With DFT (PBE), we obtain for CdZn5S5Se in P3m1 an elastic constant C13 of 38.21 GPa, an elastic constant C33 of 123.5 GPa, an elastic constant C44 of 23.95 GPa, a Poisson's ratio (Hill average) of 0.308, a longitudinal speed of sound in a polycrystal of 4.838 km/s and a transverse speed of sound in a polycrystal of 2.548 km/s. With DFT (LDA), we obtain for Li5InN2Te in P4/mmm an elastic constant C13 of 25.92 GPa, an elastic constant C33 of 149.6 GPa and an elastic constant C44 of 15.59 GPa. With rev-vdW-DF2, we obtain for 2H-WSe2 in P63/mmc an elastic constant C13 of 11.65 GPa, an elastic constant C33 of 49.31 GPa, an elastic constant C44 of 15.05 GPa and a Poisson's ratio (Hill average) of 0.213. In experiments on WSe2 (2H, P63/mmc), the C33 is 52.1 GPa (few layers, 300 K, Raman spectroscopy with linear chain analysis) and the C44 is 18.6 GPa (few layers, 300 K, Raman spectroscopy with linear chain analysis). With DFT (PBEsol), we obtain for BeZnTe2 in P3m1 an elastic constant C13 of 26.95 GPa, an elastic constant C33 of 120.4 GPa, an elastic constant C44 of 24.53 GPa, a Poisson's ratio (Hill average) of 0.269, a longitudinal speed of sound in a polycrystal of 4.139 km/s and a transverse speed of sound in a polycrystal of 2.329 km/s. With DFT (r2SCAN), we obtain for AlNi in P4/mmm (on the lattice of AlCu) an elastic constant C13 of 97.31 GPa, an elastic constant C33 of 114.8 GPa, an elastic constant C44 of 93.53 GPa, a largest spin moment on one atom of 0.000 μB, a Poisson's ratio (Hill average) of 0.285 and a longitudinal speed of sound in a polycrystal of 5.790 km/s. Measurements on unstrained AlNi (Pm-3m) find a Poisson's ratio of 0.313 (298 K). With PBE+D3(BJ), we obtain for Al2SeS in R3m an elastic constant C13 of 10.13 GPa, an elastic constant C33 of 36.17 GPa, an elastic constant C44 of 8.85 GPa and a Poisson's ratio (Hill average) of 0.250. Calculations on YAl4N5 in I4/m with DFT (PBE) yield an elastic constant C13 of 126.1 GPa, an elastic constant C33 of 289.1 GPa, an elastic constant C44 of 100.7 GPa, a Poisson's ratio (Hill average) of 0.258, a longitudinal speed of sound in a polycrystal of 9.069 km/s and a transverse speed of sound in a polycrystal of 5.179 km/s. With DFT (LDA), we obtain for Al4Bi2AsSb in P-42m an elastic constant C13 of 40.29 GPa, an elastic constant C33 of 84.51 GPa, an elastic constant C44 of 39.52 GPa, a Poisson's ratio (Hill average) of 0.261, a longitudinal speed of sound in a polycrystal of 4.244 km/s and a transverse speed of sound in a polycrystal of 2.414 km/s.